When HgPb$_{6}$Se$_{7}$ in I4/mmm is calculated with SevenNet-0 (machine-learned potential), the isotropic shear modulus μ (Hill approximation) is 18.92 GPa, the modulus of elasticity (Hill average) is 48.83 GPa, the single-crystal elastic constant C11 is 61.30 GPa, the single-crystal elastic constant C12 is 39.98 GPa, the single-crystal elastic constant C13 is 13.67 GPa and the single-crystal elastic constant C33 is 92.06 GPa. When Bi$_{2}$Se$_{3}$ in P2$_{1}$/m is calculated with WC, the atomic volume is 29.9 Å³ per atom. Measurements on Bi2Se3 (R-3m) find a volume of 28.38 Å³/atom (diffraction). When PdF4 in I41md is calculated with PET-MAD-S 1.6 (machine-learned potential), the E$_{f}$ is -1.35 eV atom⁻¹. We ran BEEF-vdW on Ta3Rh5 in Cmmm (+0.8% biaxial strain in the (001) plane) and found that its atomic volume is 15.7 Å³ per atom. When CoNb$_{3}$ in Pm$\bar{3}$n is calculated with r2SCAN, the atomic volume is 16.2 Å³ per atom. We ran TASK on Pb$_{6}$SeTe$_{5}$ in C2/m and found that its calculated direct gap E$_{g}$,dir is 1.531 eV. When HfZrGa in P63/mmc is calculated with r2SCAN, the electronic density of states near the Fermi level (within about 0.2 eV) is 0.874 states/eV per atom, the orientationally averaged unscreened plasma frequency is 4.301 eV, the Drude plasma frequency for light polarized in the basal plane is 3.389 eV, the ω$_{p}$ ∥ c is 5.703 eV, the product of resistivity and electron mean free path, averaged over directions is 11.16 10⁻¹⁶ Ω m² and the ρλ figure of merit for basal-plane transport is 16.45 10⁻¹⁶ Ω m². When ordered RbMgAs$_{0.5}$Sb$_{0.5}$ in P4mm is calculated with HSE06, the calculated direct gap E$_{g}$,dir is 1.760 eV.